DFT results

3C-silicon carbide
functional: GGA-PBE
Poisson's ratio (Hill average): 0.164
Vickers hardness (empirical estimate): 27.92 GPa
longitudinal speed of sound in a polycrystal: 12.07 km/s
transverse speed of sound in a polycrystal: 7.655 km/s
elastic Debye temperature: 1143 K
expt.: Poisson's ratio = 0.16 (beta, ceramic, sintered, about 93% dense), microindentation hardness = 25.5 GPa (β), longitudinal speed of sound = 11.2 km/s (cubic), Debye temperature = 1200 K (3C); SiC (phase not stated): transverse speed of sound = 7.3 km/s

cubic perovskite AgMgF<sub>3</sub>
functional: DFT-LDA
Poisson's ratio (Hill average): 0.311
longitudinal speed of sound in a polycrystal: 5.723 km/s
transverse speed of sound in a polycrystal: 2.999 km/s
elastic Debye temperature: 445.3 K

YGa<sub>3</sub> (#221)
functional: r²SCAN
Poisson's ratio (Hill average): 0.263
longitudinal speed of sound in a polycrystal: 4.523 km/s
transverse speed of sound in a polycrystal: 2.566 km/s
elastic Debye temperature: 317.4 K

Y<sub>3</sub>AlP<sub>4</sub> (#221)
functional: GGA-PBEsol
Poisson's ratio (Hill average): 0.249
longitudinal speed of sound in a polycrystal: 6.192 km/s
transverse speed of sound in a polycrystal: 3.580 km/s
elastic Debye temperature: 428.8 K

Cu3Au-type ScIr<sub>3</sub>
functional: optB86b-vdW
Poisson's ratio (Hill average): 0.295
longitudinal speed of sound in a polycrystal: 4.992 km/s
transverse speed of sound in a polycrystal: 2.690 km/s
elastic Debye temperature: 361.6 K

LiMgAuSn (F-43m), on the lattice of LiMgPdSn
functional: GGA-PBEsol
Poisson's ratio (Hill average): 0.369

PbSe (lead selenide) (#225), in the unit cell of SnSe
functional: r²SCAN
Poisson's ratio (Hill average): 0.295
longitudinal speed of sound in a polycrystal: 3.680 km/s
transverse speed of sound in a polycrystal: 1.985 km/s
elastic Debye temperature: 219.3 K
expt.: unstrained PbSe (Fm-3m): Poisson's ratio = 0.29 (300 K, from measured sound speeds, ultrasonic pulse-echo), longitudinal speed of sound = 3200 m/s (300 K, ultrasonic pulse-echo), Debye temperature = 156 K (0 K); unstrained PbSe (NaCl type, Fm-3m): transverse speed of sound = 1760 m/s

cubic manganese hexafluorozirconate
functional: GGA-PBE
Poisson's ratio (Hill average): 0.343
longitudinal speed of sound in a polycrystal: 5.825 km/s
transverse speed of sound in a polycrystal: 2.850 km/s
elastic Debye temperature: 364.2 K

TlGeI3 (Pm-3m)
functional: DFT-LDA
Poisson's ratio (Hill average): 0.281
longitudinal speed of sound in a polycrystal: 2.751 km/s
transverse speed of sound in a polycrystal: 1.518 km/s
elastic Debye temperature: 151.3 K

AlSb (aluminum antimonide)
functional: GGA-PBEsol
Poisson's ratio (Hill average): 0.271
Vickers hardness (empirical estimate): 4.407 GPa
longitudinal speed of sound in a polycrystal: 4.684 km/s
transverse speed of sound in a polycrystal: 2.625 km/s
elastic Debye temperature: 282.6 K
expt.: Poisson's ratio = 0.33 (zincblende), Knoop hardness = 413 kgf/mm² (zincblende, 300 K), longitudinal speed of sound = 4.91 km/s, transverse speed of sound = 2.84 km/s, Debye temperature = 292 K (zincblende, 300 K)

ZnTe (F-43m)
functional: GGA-PBEsol
Poisson's ratio (Hill average): 0.292
longitudinal speed of sound in a polycrystal: 3.801 km/s
transverse speed of sound in a polycrystal: 2.060 km/s
elastic Debye temperature: 225.4 K
expt.: Poisson's ratio = 0.3, longitudinal speed of sound = 3.8 km/s (298 K), Debye temperature = 225 K (from low-temperature elastic constants, on a single crystal)

TiPtSi (#216), in the unit cell of TiNiSi
functional: r²SCAN
Poisson's ratio (Hill average): 0.378
longitudinal speed of sound in a polycrystal: 6.757 km/s
transverse speed of sound in a polycrystal: 2.992 km/s
elastic Debye temperature: 415.4 K

MgLiBi (#216)
functional: GGA-PBE
Poisson's ratio (Hill average): 0.283
longitudinal speed of sound in a polycrystal: 3.166 km/s
transverse speed of sound in a polycrystal: 1.740 km/s
elastic Debye temperature: 199.9 K

HfIr2 (Fd-3m)
functional: GGA-PBEsol
Poisson's ratio (Hill average): 0.286
longitudinal speed of sound in a polycrystal: 4.956 km/s
transverse speed of sound in a polycrystal: 2.714 km/s
elastic Debye temperature: 355.0 K

ordered ZnSe<sub>0.75</sub>S<sub>0.25</sub> (#221)
functional: optB88-vdW
Poisson's ratio (Hill average): 0.268
longitudinal speed of sound in a polycrystal: 4.746 km/s
transverse speed of sound in a polycrystal: 2.672 km/s
elastic Debye temperature: 331.7 K

antifluorite K2O (Fm-3m)
functional: DFT-LDA
Poisson's ratio (Hill average): 0.315
longitudinal speed of sound in a polycrystal: 4.769 km/s
transverse speed of sound in a polycrystal: 2.479 km/s
elastic Debye temperature: 306.0 K